Simulation summary

AuCu3-type uranium trialuminide was studied in r2SCAN0 (remark: in its own antiferromagnetic order), where its net magnetization equals 0.0 μB/atom.

Within MS2, tetragonal Ce1 Ru2 Si2 (space group #139) is found to have a net magnetization of 0.2 μB/atom.

Within vdW-DF3-opt2, MnI2 (space group P-3m1) (remark: in its own antiferromagnetic order) is found to have a net magnetization of 0.0 μB/atom.

hexagonal Mn3 Sn1 (space group #194) was studied in revPBE, where its net magnetization equals 0.6 μB/atom.

Within RPBE, cubic Ho1 Ir1 (space group #221) (remark: 4f moments left out) is found to have a net magnetization of 0.0 μB/atom.

In experiments on Mn3O4 (I41/amd), the saturation moment per atom is 0.264 μB (body-centred tetragonal). tetragonal spinel trimanganese tetroxide was studied in BLYP (remark: in its own antiferromagnetic order), where its net magnetization equals 0.0 μB/atom.

Experiment gives Eu1 Mg2 Sb2 (P-3m1) a saturation moment per atom of 1.4 μB (trigonal CaAl2Si2-type, single crystal, in a saturating field, 1.8 K, isothermal magnetization up to 5.5 T). trigonal Eu1 Mg2 Sb2 (space group #164) was studied in r2SCAN0 (remark: in its own antiferromagnetic order), where its net magnetization equals 0.0 μB/atom.

monoclinic Gd1 H2 N1 O5 (space group #4) was studied in optB88-vdW (remark: in its own antiferromagnetic order), where its net magnetization equals 0.0 μB/atom.